We ran HSEsol+SOC on CsAsF4(100) surface (space group C2) (15.2 Å thick) and found that its ionization potential (IP) is 7.73 eV. We ran HSE on Hf2WTiO8(100) surface (space group Imm2) (10.0 Å thick) and found that its ionization potential (IP) is 5.13 eV. When Ga4Al2AsSb5(100) surface (space group C2) (12.8 Å thick) is calculated with r2SCAN+D3(BJ)-ATM, the ionization potential (IP) is 4.89 eV. When SrZnO2(100) surface (space group Pnma) (8.7 Å thick) is calculated with HSE, the ionization potential (IP) is 5.93 eV. We ran HSE on the (010) surface of CuHg2InSe4 (space group Cm) (8.4 Å film) and found that its ionization potential (IP) is 5.69 eV. We ran r²SCAN on AgBiSF2(100) surface (space group Cmcm) (3.8 Å thick) and found that its ionization potential (IP) is 6.42 eV. We ran r²SCAN on CoPS(010) surface (space group P21/c) (8.0 Å thick) and found that its ionization potential (IP) is 5.03 eV. When ScSeS(100) surface (space group P-1) (11.2 Å thick) is calculated with AM05, the ionization potential (IP) is 4.37 eV. When a two-dimensional crystal of SnTe (space group Pnma) (2 layers thick) is calculated with r2SCAN+rVV10, the ionization potential (IP) is 4.18 eV. When BaVSn2F8(010) surface (space group P-1) (5.5 Å thick) is calculated with HSE, the ionization potential (IP) is 4.20 eV. We ran r2SCAN+D3(BJ)-ATM on RbICl(100) surface (space group P-1) (9.1 Å thick) and found that its ionization potential (IP) is 5.54 eV. We ran r²SCAN on CsK2At3(10-10) surface (space group P-3m1) (4.5 Å thick) and found that its ionization potential (IP) is 5.10 eV. We ran r2SCAN+D3(BJ)-ATM on Cd3Hg2SeTe4(11-20) surface (space group R3m) (9.1 Å thick) and found that its ionization potential (IP) is 5.42 eV. When In3GaN2As2(010) surface (space group Cm) (5.7 Å thick) is calculated with r²SCAN, the ionization potential (IP) is 5.22 eV. We ran HSE on TlFeBr3(010) surface (space group Pnma) (5.7 Å thick) and found that its ionization potential (IP) is 6.19 eV. We ran mBEEF on MgZnS2(100) surface (space group Pnma) (9.4 Å thick) and found that its ionization potential (IP) is 6.14 eV. We ran WC on Sn_Ga in a sheet of GaAlSe3 (substitution level 1/6) and found that its ionization potential (IP) is 5.56 eV. We ran HSE on ScBiO3(010) surface (space group P21/c) (11.1 Å thick) and found that its ionization potential (IP) is 6.24 eV. We ran WC on TlGaSe2(100) surface (space group I4/mcm) (15.9 Å thick) and found that its ionization potential (IP) is 5.60 eV. We ran HSE on Al4PAsSb2(11-20) surface (space group P3m1) (10.3 Å thick) and found that its ionization potential (IP) is 5.36 eV. We ran r²SCAN on the (100) surface of K5H4F (space group Immm) (7.8 Å film) and found that its ionization potential (IP) is 3.61 eV. When CdTe(110) surface (space group Pnma) (7.9 Å thick) is calculated with GGA-PBEsol, the ionization potential (IP) is 5.17 eV. Experimentally, CdTe (F-43m) has an ionisation energy of 5.8 eV ((110) face). When Br_Cl^{0} in a sheet of ZrBrCl (36 atoms per supercell) is calculated with GGA-PBEsol, the ionization potential (IP) is 4.38 eV. When the (010) surface of Cu2SiS3 (space group Fdd2) (16.5 Å film) is calculated with GGA-PBEsol, the ionization potential (IP) is 5.29 eV. We ran HSE on SrCaNCl(11-20) surface (space group R3m) (11.2 Å thick) and found that its ionization potential (IP) is 3.20 eV. When a (0001) slab of quartz (SiO2) (space group P3221) (7.3 Å thick) is calculated with r2SCAN+rVV10, the ionization potential (IP) is 8.77 eV. Experimentally, SiO2 (amorphous) has an ionisation energy of 9.4 eV. We ran GGA-PBEsol on wurtzite LiBr(10-10) surface (10.7 Å thick) and found that its ionization potential (IP) is 7.09 eV. When Ba2CaIn2Sb4(010) surface (space group C2/m) (5.1 Å thick) is calculated with HSEsol+SOC (remark: doubtful: this k-mesh is coarse for a metal), the ionization potential (IP) is 3.65 eV. When the (110) surface of CaY2Se4 (space group Imma) (14.5 Å film) is calculated with HSE, the ionization potential (IP) is 5.76 eV. We ran GGA-PBEsol on a two-dimensional crystal of AsP5 (remark: doubtful) and found that its ionization potential (IP) is 4.84 eV. We ran rVV10 on a two-dimensional crystal of Sn3S4Se2 (space group R3) (1-layer-thick film) (remark: doubtful) and found that its ionization potential (IP) is 6.41 eV. We ran r²SCAN on the (100) surface of In2PAs (space group Pca21) (10.9 Å film) and found that its ionization potential (IP) is 5.17 eV.